DFT results

PBEsol run on Cd3Zn2S5, (100) surface slab, about 8 Å thick ({110} on the underlying cubic axes), with Se for the outermost S finished: valence band maximum below the vacuum level = 5.68 eV
PBEsol run on Be2HgZnSe4 (Cm), (010) surface, 9.7 Å film finished: valence band maximum below the vacuum level = 5.60 eV
BLYP run on monoclinic Ba4TeI4 (110) surface (C2/m), 9.2 Å film finished: valence band maximum below the vacuum level = 1.45 eV
HISS+SOC run on monoclinic CaTlI3 (P21/m), 2D sheet, 3 layers finished: valence band maximum below the vacuum level = 6.49 eV
MS1 run on trigonal Pb2CdSeTe2 (11-20) surface (P3m1), 10.9 Å film finished: valence band maximum below the vacuum level = 4.94 eV
HSE06 run on orthorhombic Rb2CdO2 (001) surface (Pbcn), 9.4 Å film finished: valence band maximum below the vacuum level = 3.93 eV
PBEsol run on tetragonal NaAg2Cl3 (110) surface (I4/mmm), 11.0 Å film finished: valence band maximum below the vacuum level = 5.33 eV
HSE06 run on orthorhombic YInO3 (100) surface (Pnma), 11.6 Å film finished: valence band maximum below the vacuum level = 6.78 eV
PBEsol run on orthorhombic CsPbI3 (100) surface (Cmcm), 9.4 Å film finished: valence band maximum below the vacuum level = 5.52 eV [lab value: CsPbI3 (orthorhombic perovskite, Pnma): ionisation energy = 6.25 eV (film, UPS with fitted band onset)]
r2SCAN+D3(BJ) run on monoclinic SnPt3S8 (P2/m), 2D sheet, 2 layers finished: valence band maximum below the vacuum level = 6.27 eV
N12-SX run on rhombohedral Cs4KH5 (11-20) surface (R-3m), 4.3 Å film finished: valence band maximum below the vacuum level = 3.60 eV
LDA run on SrPb2Te3 (P-3m1), (11-20) surface, 11.5 Å film finished: valence band maximum below the vacuum level = 4.65 eV
r2SCAN+rVV10 run on rhombohedral GaGeSe (R-3m), 2D sheet, 1 layer finished: valence band maximum below the vacuum level = 5.16 eV
LDA run on CoAlCl6, Ge substituting for Co in a sheet, 1 in 4 finished: valence band maximum below the vacuum level = 6.77 eV
r²SCAN run on NaPSe3 (C2/m), (010) surface, 15.3 Å film finished: valence band maximum below the vacuum level = 4.68 eV
HSE06+D3 run on trigonal Zr2TiSe6 (P-31m), 2D sheet, 2 layers finished: valence band maximum below the vacuum level = 5.92 eV
HSE06 run on orthorhombic BaCaPb (001) surface (Pnma), 9.6 Å film finished: valence band maximum below the vacuum level = 2.48 eV
r²SCAN run on SnGeSi (Imma), (010) surface, 4.2 Å film, hydrogen-capped finished: valence band maximum below the vacuum level = 4.31 eV
HSE06 run on trigonal CsTlTe (11-20) surface (P3m1), 14.9 Å film finished: valence band maximum below the vacuum level = 3.23 eV
rVV10 run on trigonal GeTe (P3m1), 2D sheet, 1 layer (remark: doubtful) finished: valence band maximum below the vacuum level = 5.44 eV
SCAN run on orthorhombic BaAg2SiSe2Te2 (110) surface (Fmm2), 14.5 Å film finished: valence band maximum below the vacuum level = 5.20 eV
HSE06 run on ilmenite-type ZnGeO3 (R-3), (10-11) surface, 4.1 Å film finished: valence band maximum below the vacuum level = 7.40 eV
LDA run on cubic PtS2 (001) surface (Fd-3m), 10.0 Å film finished: valence band maximum below the vacuum level = 5.92 eV
SCAN+rVV10 run on monoclinic Ca2PbSnO6 (010) surface (P21/c), 11.6 Å film finished: valence band maximum below the vacuum level = 6.48 eV